Calculated properties

We ran hybrid DFT (HSE06) on KYSiS4 in No. 4 and found that its calculated smallest direct gap is 3.91 eV.
When NaScP2S6 in No. 43 is calculated with hybrid DFT (HSE06), the calculated smallest direct gap is 3.86 eV, the density ρ is 2.06 g/cm3 and the E_compound − E_competing phases is -41 meV per atom.
We ran DFT (r2SCAN) on BaHfF6 in No. 67 and found that its calculated smallest direct gap is 8.09 eV.
When double perovskite Sr2CdWO6 in No. 14 is calculated with hybrid DFT (HSE06), the calculated smallest direct gap is 4.84 eV, the density ρ is 6.91 g/cm3 and the E_compound − E_competing phases is -18 meV per atom.
When NdZnPO in R-3m is calculated with hybrid DFT (HSE06) (remark: 4f levels left out), the calculated smallest direct gap is 2.09 eV and the calculated band gap with SOC is 1.96 eV.
We ran hybrid DFT (HSE06) on Ba6Ge2O in P21/c and found that its calculated smallest direct gap is 0.35 eV.
We ran hybrid DFT (HSE06) on Tl2HfO3 in No. 11 and found that its calculated smallest direct gap is 2.39 eV and its calculated band gap with SOC is 1.90 eV.
When RbErZnTe3 in No. 63 is calculated with hybrid DFT (HSE06) (remark: 4f levels left out), the calculated smallest direct gap is 2.10 eV and the calculated band gap with SOC is 1.87 eV.
When CsK2BS3 in No. 59 is calculated with hybrid DFT (HSE06), the calculated smallest direct gap is 3.81 eV.
When Sm2PdO4 in No. 64 is calculated with hybrid DFT (HSE06) (remark: 4f levels left out), the calculated smallest direct gap is 1.78 eV.
We ran hybrid DFT (HSE06) on Hg2WO4 in No. 15 and found that its calculated smallest direct gap is 2.78 eV.
We ran hybrid DFT (HSE06) on Au2GaAlSe4 in No. 82 and found that its calculated smallest direct gap is 0.73 eV and its calculated band gap with SOC is 0.67 eV.
We ran hybrid DFT (HSE06) on CaLaAl3O7 in No. 4 and found that its calculated smallest direct gap is 6.18 eV and its calculated band gap with SOC is 6.00 eV.
In experiments on AgGa0.5In0.5Te2 (alloy, I-42d), the band gap is 1.12 eV (film, 295 K, optical absorption edge) and the band gap is 1.16 eV (film, 295 K, optical absorption edge). When Ag2InGaTe4 in No. 82 is calculated with r2SCANh, the calculated smallest direct gap is 1.19 eV, the calculated band gap with SOC is 0.99 eV, the density ρ is 5.87 g/cm3 and the E_compound − E_competing phases is 2 meV per atom.
We ran hybrid DFT (HSE06) on two-layer pseudowollastonite (CaSiO3) and found that its calculated smallest direct gap is 6.59 eV.
When KLaSe2 in R-3m is calculated with hybrid DFT (HSE06), the calculated smallest direct gap is 3.45 eV and the calculated band gap with SOC is 2.88 eV.
When double perovskite Ba2YSbO6 is calculated with hybrid DFT (HSE06), the calculated smallest direct gap is 5.73 eV.
When LuGaO3 in No. 185 is calculated with hybrid DFT (HSE06), the calculated smallest direct gap is 4.69 eV and the calculated band gap with SOC is 4.64 eV.
We ran hybrid DFT (HSE06) on Cu2ZnSiTe2S2 in No. 5 and found that its calculated smallest direct gap is 1.78 eV and its calculated band gap with SOC is 1.67 eV.
We ran hybrid DFT (HSE06) on PbCd2I6 in No. 148 and found that its calculated smallest direct gap is 3.55 eV.
When Cu2GaAlS4 in No. 82 is calculated with hybrid DFT (HSE06), the calculated smallest direct gap is 2.65 eV.
We ran hybrid DFT (HSE06) on NaPrO2 in No. 141 (remark: 4f levels left out) and found that its calculated smallest direct gap is 4.78 eV.
We ran hybrid DFT (HSE06) on MgGeTeO6 in No. 163 and found that its calculated smallest direct gap is 4.83 eV and its calculated band gap with SOC is 4.73 eV.
We ran r2SCAN+rVV10 on Y(SH)2Cl in No. 11 and found that its calculated smallest direct gap is 2.58 eV.